DFT results

When zinc blende ZnO doped with 75% Mg on the cation sites (unstressed, disorder represented by a single Mg36Zn12O48 quasirandom cell) is calculated with DFT-r2SCAN (remark: not checked against measurements), the unit-cell parameter a is 4.558 Å.
When rutile-structured TiO2 with Ti-site Sn substitution (1 in 8 f.u.) ((110) film, 0% biaxial strain, space group C2/m, ideal rutile axes with a ≤ b) is calculated with DFT (LDA) (remark: not checked against measurements), the cell parameter a is 4.577 Å, the unit-cell dimension b is 4.577 Å, the c is 2.953 Å and the volume per formula unit is 30.93 Å3.
When zinc blende AlN doped with 33.3% Nd on the cation sites (unstressed, disorder represented by a single Al32Nd16N48 quasirandom cell) is calculated with r²SCAN+rVV10 (remark: not checked against measurements), the unit-cell parameter a is 4.708 Å.
We ran DFT-r2SCAN on MnP-type PdSi and found that its a-axis lattice constant is 5.5839 Å, its unit cell dimension b is 3.4474 Å and its c is 6.1344 Å. Experimentally, it has a = 5.599, b = 3.381, c = 6.133 Å (diffraction, on the paper's own axes).